Simulation summary

With WC, we obtain for Hf2CAl [Imm2] a volume of 15.3 Å³ per atom.
With MACE-MPA-0 (machine-learned potential), we obtain for Sr2WO5 [Pnma] a volume of 14.4 Å³ per atom.
Calculations on Fe7W [Im-3m] with MACE-MPA-0 (machine-learned potential) yield a shear modulus (Hill average) of 86.79 GPa, a Young's modulus (Hill average) of 228.4 GPa, an elastic constant C11 of 275.9 GPa, an elastic constant C12 of 172.3 GPa, an elastic constant C44 of 122.7 GPa and a Poisson's ratio (Hill average) of 0.316.
Calculations on LuVIn [Fmm2] with GGA-PBEsol yield a net moment of 0.00 μB per atom.
With GGA-PBEsol, we obtain for YHfN2 [P4/mmm] a density of states within about 0.2 eV of the Fermi level of 0.206 states/eV per atom and a mean Fermi velocity of 9.375 10⁵ m/s.
Calculations on ordered ZnS0.6Se0.4 [Cm] (+3% axial strain along [001] at fixed cross-section) with GGA-PBE yield a mean electron mass of 0.13 electron masses.
Calculations on PtGe [F-43m] with GGA-PBE yield a density of states within about 0.2 eV of the Fermi level of 0.424 states/eV per atom and a mean Fermi velocity of 9.418 10⁵ m/s.
Calculations on ordered WS0.5Se1.5 [P3m1] with PBE+D3(BJ) yield a calculated smallest direct gap of 1.272 eV.
Calculations on tetragonal CaTiO3 [I4/mcm] (-2% uniaxial strain along [110]) with GLLB-SC (remark: doubtful) yield a mean electron mass of 0.99 electron masses.
With PBEsol0, we obtain for RbNiCl3 [P6_3/mmc] a largest spin moment on one atom of 1.637 μB. As measured, it has an ordered moment of 1.2 μB (for Ni, neutron diffraction).
With PET-OMAD-S (machine-learned potential), we obtain for ordered Sn0.25Si0.75O2 [P3] ((0001) biaxial strain, ε∥ = +3%, ε⊥ = 0) an energy relative to the unstrained cell of 6.559 meV/atom and a mean in-plane stress, positive in tension of 2.728 GPa.
Calculations on Ba3B6Ge2O16 [P-1] ((001) in-plane biaxial strain of +1%) with GGA-PBEsol yield an energy relative to the unstrained cell of 1.067 meV/atom and a mean in-plane stress, positive in tension of 1.522 GPa.
Calculations on NaTaSO2 [P4/mmm] ((110) in-plane biaxial strain of +2%) with r2SCAN meta-GGA yield a volume of 15.7 Å³ per atom.
With PET-OMAD-S (machine-learned potential), we obtain for Sn [Ia-3] an energy relative to the P63/mmc structure of 33.29 meV/atom.
With EAM (force field), we obtain for WMo2 [P-3m1] (-1.5% [0001] uniaxial strain) an energy relative to the unstrained cell of 3.909 meV/atom and a uniaxial stress, positive in tension of -5.386 GPa.
Calculations on wurtzite AlN [P63mc] (+1% uniaxial strain along [0001], other dimensions held) with GGA-PBEsol yield a mean distance to the nearest neighbour of 1.896 Å, a shortest distance from Al to its first shell of neighbours of 1.896 Å and a longest distance from Al to its first shell of neighbours of 1.913 Å.
With PET-MAD-S 1.6 (machine-learned potential), we obtain for HfZrNbN3 [P3m1] ((10-10) in-plane biaxial strain of +1.2%) a volume of 11.7 Å³ per atom.
With GGA-PBEsol, we obtain for BaPbZr2O6 [Pmm2] a longest distance from Zr to its first shell of neighbours of 2.177 Å.
With GGA-PBEsol, we obtain for Ta3W2Pt5 [P4/mmm] ((001) in-plane biaxial strain of -0.75%) a calculated band gap of 0.00 eV.
Calculations on IrSnO4 [Cmmm] with MACE-MPA-0 (machine-learned potential) yield a volume of 12.0 Å³ per atom.
With r2SCAN meta-GGA, we obtain for antifluorite Mg2Sn [Fm-3m] a longitudinal speed of sound in a polycrystal of 5.108 km/s, a transverse speed of sound in a polycrystal of 3.139 km/s and an elastic Debye temperature of 348.9 K. As measured, Mg2Sn (Fm-3m) has a Debye temperature of 340 K (from elastic constants, from measured elastic constants).
With HSE06 hybrid DFT, we obtain for ordered Sc0.5Ga0.5N [P3m1] (at the lattice parameters of ScAlN2) a calculated band gap of 3.57 eV.
Calculations on ordered W0.75Mo0.25Te2 [P-6m2] with rev-vdW-DF2 yield a volume of 25.4 Å³ per atom.
With PBE+U, we obtain for NaBa2Ni3O6 [Fmmm] a largest spin moment on one atom of 1.030 μB.
Calculations on Mn6AgZnN2 [P4/mmm] (+0.8% [100] uniaxial strain) with MACE-MPA-0 (machine-learned potential) yield an energy relative to the unstrained cell of 0.383 meV/atom and a uniaxial stress, positive in tension of 1.292 GPa.
Calculations on Pb3Sn2O7 [I4/mmm] (under 10 GPa pressure) with optB88-vdW yield a volume of 14.2 Å³ per atom.
Calculations on In3PAsSb [P3m1] with GGA-PBE yield a volume of 31.2 Å³ per atom.
With DFT-LDA, we obtain for SbNbS4 [P-6m2] an energy of formation of -0.73 eV per atom.
With Stillinger-Weber (force field), we obtain for Hg2Cd5S6Te [R3m] (remark: without LO-TO splitting) a top optical phonon of 372 cm⁻¹.
With SevenNet-l3i5 (machine-learned potential), we obtain for Sc5Al2N7 [C2/m] a lowest optical phonon at the zone centre (negative if imaginary) of -152.8 cm⁻¹.
Calculations on ordered GaP0.5As0.25Sb0.25 [Pmm2] (at the lattice parameters of In4P2AsSb) with GGA-PBEsol yield a mean distance to the nearest neighbour of 2.605 Å and a mean distance from the Ga site to its 4 nearest neighbours of 2.640 Å.
With GGA-PBE, we obtain for NbTaSi2 [Pmm2] (-2% uniaxial strain along [001]) a calculated band gap of 0.00 eV.